Calculated properties

Q: What does r²SCAN give for ScAgGe (P-62m)?
A: The density is 6.79 g/cm³, the energy above competing phases is -5 meV/atom, the cohesive energy is 4.19 eV/atom and the states at Fermi level is 0.15 per eV per atom.

Q: What does r2SCANh give for Sc3RuC4 (Immm)?
A: The formation energy is -0.60 eV per atom.

Q: What does r²SCAN give for ZrSnS2 (P63/mmc)?
A: The volume is 24.0 Å³ per atom.

Task: estimate the GGA-PBEsol result for Sr2Au9 (Pmmm).
Answer: volume 21.6 Å³ per atom

Q: What does AMSET in r2SCAN with spin-orbit coupling give for CsRbSn2O3 (R-3m, no. 166) (temperature: 300, carriers: holes, doping: 19)?
A: The mobility of holes at 300 K by AMSET is 50 cm²/(V s), the Seebeck coefficient with 10¹⁹ holes per cm³ at 300 K by AMSET is 150 μV/K and the peak power factor with holes at 300 K by AMSET is 3.5 μW/(cm K²).

Task: estimate the r2SCAN+rVV10 result for KGaCr2O8 (C2/m, no. 12).
Answer: magnetic moment 0.00 μB per atom

Q: What does r2SCAN+rVV10 give for Na11Ni4Ga2Al (P-4m2, no. 115)?
A: The magnetic moment is 0.00 μB per atom.

Q: What does r²SCAN give for CuNi4O5 (I4/m, no. 87)?
A: The density is 6.90 g/cm³, the energy above competing phases is 44 meV/atom and the cohesive energy is 4.71 eV/atom.

Q: What does r2SCAN+rVV10 give for PrRh2IrB2 (Cccm, no. 66)?
A: The volume is 13.5 Å³ per atom.

Q: What does r2SCAN+rVV10 with independent particles and HSE06's gap give for beta-zirconium chloronitride?
A: The electronic permittivity by independent particles is 5.33, the Abbe number is 21.0, the spread of the onset of absorption between polarisations is 0.25 eV, the limiting solar efficiency of a film 500 nm thick is 0.7 % and the absorption coefficient at 589 nm is 0.00 per μm.
In experiments on ZrNCl (R-3m), the electronic permittivity is 5 (in the basal plane, optical reflectivity).

Q: What does r²SCAN give for KHfSe2 (P63/mmc)?
A: The root-mean-square Fermi velocity is 5.79 10⁵ m/s and the ratio of the middle to the lowest plasma frequency is 3.6.

Task: estimate the r2SCAN+rVV10 result for LiCdInSe3 (Cm).
Answer: density 4.90 g/cm³, energy above competing phases 9 meV/atom and cohesive energy 3.20 eV/atom

Task: estimate the GGA-PBEsol result for Sc3Zr (P63/mmc).
Answer: density 4.06 g/cm³ and states at Fermi level 1.96 per eV per atom

Task: estimate the r2SCAN+rVV10 result for cubic perovskite TlMnCl3 (Pm-3m).
Answer: hole mass in the heaviest direction 2.56 mₑ, holes' distance to the next band at their edge 0.00 eV, electrons' least distance to the next band, among the states near their edge 0.14 eV and holes' least distance to the next band, among the states near their edge 0.00 eV

Task: estimate the r²SCAN result for Ti2SiH (I4/mcm, no. 140).
Answer: phonon-limited resistivity at 300 K 33.4 μΩ cm

Q: What does r²SCAN give for ZrGeTe (P4/nmm, no. 129)?
A: The volume is 23.9 Å³ per atom.
In the lab, it shows a volume of 21.42 Å³/atom (diffraction).

Q: What does r²SCAN give for CaPtZn2Ge (I4mm)?
A: The formation energy is -0.62 eV per atom.

Q: What does r2SCAN+D4 give for ZnSbAs (Pna21, no. 33)?
A: The density is 5.45 g/cm³.

Q: What does r2SCAN+rVV10 give for KIBr4 (I4/mcm, no. 140)?
A: The formation energy is -0.72 eV per atom.

Task: estimate the r²SCAN result for Li2Ag2Sn (R-3m, no. 166).
Answer: redness a* less yellowness b* -31

Q: What does r²SCAN give for LaAlO3 (Imma)?
A: The volume is 10.9 Å³ per atom.
Measurements on LaAlO3 (Pm-3m) find a volume of 11.08 Å³/atom (diffraction).

Q: What does an independent-particle absorption spectrum (r2SCAN, shifted to HSE06's gap) give for KNbO2 (P63/mmc, no. 194)?
A: The electronic permittivity by independent particles is 7.39, the long-wave birefringence by independent particles is 0.858, the long-wave refractive index by independent particles is 2.72 and the calculated height of the onset of absorption above the band gap is 0.44 eV.

Q: What does r²SCAN give for Pb2OClF (Cmme, no. 67)?
A: The density is 7.65 g/cm³, the energy above competing phases is -35 meV/atom and the cohesive energy is 3.90 eV/atom.

Task: estimate the HSE result for GaSe (gallium(II) selenide) (P-3m1, no. 164).
Answer: calculated least direct gap 1.64 eV
In the lab, GaSe (ε, P-6m2) shows a smallest direct gap of 2.13 eV (single crystal, 4.2 K, magneto-optical absorption).